ordered In₀.₇₅Al₀.₂₅As in Pmm2
functional: AM05
volume: 27.1 Å³/atom

VMoWS₆ in Cm
functional: DFT (LDA)
calculated band gap: 0.00 eV

GeSiCSn in P3m1, (11-20) surface, 7.4 Å film
functional: DFT-r2SCAN
ionization energy: 4.73 eV

Hf₂NP (112̄0) in R3̄m, 5.1 Å thin film
functional: DFT-PBE
surface energy: 1.63 J/m2

GaBAsSb (112̄0) in R3m, 7.6 Å thin film
functional: PBE+D3(BJ)
electron affinity: 4.29 eV

B3 AlP (110), 7.7 Å thin film
functional: HSE06@PBE
calculated smallest direct gap: 2.552 eV
expt.: bulk AlP (zincblende, F-43m): smallest direct gap 3.62 eV (300 K, excitonic gap, photoluminescence)

ZnTe, (110) film, about 9 Å thick
functional: DFT-PBE
calculated smallest direct gap: 1.735 eV

Ta2Nb4C3 in Cm
functional: DFT (LDA)
lattice constant a: 11.18 Å
lattice constant b: 3.088 Å
lattice constant c: 7.263 Å

3C-SiC in F-43m, (110) surface, 13.9 Å film, hydrogen-capped
functional: DFT-HSE06
electron affinity: 3.10 eV

thortveitite-type Mg₂As₂O₇ (110), 5.2 Å thin film
functional: PBE+D3
remark: doubtful: it includes the strain energy of another functional's geometry
surface energy: 0.88 J/m2

ordered LiTa₀.₅Nb₀.₅O₃ in R3, v_Ta⁰ defect, calculated in a cell of 40 atoms
functional: AM05
net spin moment of the cell: 5 μB
largest spin moment on one atom: 0.965 μB

L10 NiCu
functional: DFT-PBE
remark: doubtful
density: 8.939 g/cm³
mean distance to the nearest neighbour: 2.508 Å
mean distance from Ni to its 12 nearest neighbours: 2.523 Å
mean distance from Cu to its 12 nearest neighbours: 2.523 Å

Al₅PtW₂ in P4/mmm, Ge_Al defect (next to 8 Al and 4 W), 1 in every 20 substituted
functional: r2SCAN+rVV10
remark: doubtful: the average over energy may be far from the value at the Fermi level itself, and can even change the other way
density of states within about 0.4 eV of the Fermi level: 0.429 states/eV per atom

PrH3O3 in P63/m
functional: DFT-r2SCAN
net moment: 0.29 μB/atom

CdZnTe2 in P-4m2, Ag substituting for Cd, 25% Ag
functional: DFT (LDA)
calculated widest gap near the Fermi level: 0.757 eV
calculated gap between filled and empty levels: 0.000 eV

BiMgK (100) in P4/nmm, 4.9 Å thin film
functional: DFT-r2SCAN
surface energy: 0.39 J/m2

Hf2SnS6, sheet
functional: HSE06@PBE
electron affinity: 5.07 eV

NiPd₂PtSi₄ in Pm, v_Pd⁰ defect (next to 2 Pd, 2 Pt and 6 Si), pure-element reservoirs, 32-atom supercell
functional: PET-MAD-S 1.6 (machine-learned potential)
defect formation energy: 2.12 eV

ε-FeSi-type NiSi (001), 6.7 Å thin film
functional: PET-OMat-S (machine-learned potential)
surface energy: 0.89 J/m2

NaS in Cmcm, Ca_Na defect (site 2 of 2), biaxial ε∥ = +1.5% on (112̄0), 25% Ca
functional: r2SCANh
calculated gap between filled and empty levels: 0.991 eV
net spin moment of the cell: 0.997 μB
largest spin moment on one atom: 0.300 μB

zinc-blende InSb in F-43m
functional: PET-OMat-S+D3(BJ) (machine-learned potential)
energy of formation: -0.03 eV/atom
expt.: formation enthalpy -31 kJ/mol, or -0.16 eV/atom (298 K, thermochemical tables)

Al₄SiO₈ in C2/m
functional: rigid-ion Morse (force field)
volume: 9.2 Å³/atom

ZnAuTi₄ in C2/m
functional: DFT-r2SCAN
remark: doubtful: it includes the strain energy of another functional's geometry
energy of formation: -0.29 eV/atom

ordered Li₂Zn₀.₅Cd₀.₅Cl₄ in F4̄3m
functional: PBE+D3
mean electron mass: 0.41 m_e

ordered InP₀.₂₅As₀.₂₅Sb₀.₅ in R3m, Si_In defect (next to 3 P and 1 Sb), biaxial ε∥ = -0.5% on (0001), 25% Si
functional: DFT-PBE
remark: doubtful
density of states within about 0.4 eV of the Fermi level: 0.205 states/eV per atom

SnSi2CGe2 in Imm2
functional: DFT-PBEsol
remark: doubtful: it includes the strain energy of another functional's geometry
energy of formation: 0.19 eV/atom

Cu₅W in P6₃22
functional: PET-OMat-S (machine-learned potential)
energy of formation: 0.33 eV/atom

ordered CdS₀.₅Se₀.₅ in R3m, v_S⁰ defect (site 1 of 2), pure-element reservoirs, 32-atom supercell
functional: optB88-vdW
remark: doubtful: it includes the strain energy of another functional's geometry
defect formation energy: 2.65 eV

ZrTa in Cmmm, (010) surface, 11.9 Å film
functional: r2SCAN+D3(BJ)-ATM+SOC
surface energy: 1.90 J/m2

Bi2Se3 in Pnma, (100) surface, 5.8 Å film
functional: DFT-PBE
remark: doubtful: it includes the strain energy of another functional's geometry
surface energy: 0.03 J/m2

Ni6GeSi5 in Pm
functional: DFT (LDA)
remark: doubtful: it includes the strain energy of another functional's geometry
energy of formation: -0.48 eV/atom

YScInN3 in I4mm
functional: DFT (LDA)
hole mass (harmonic mean over directions): 0.375 m_e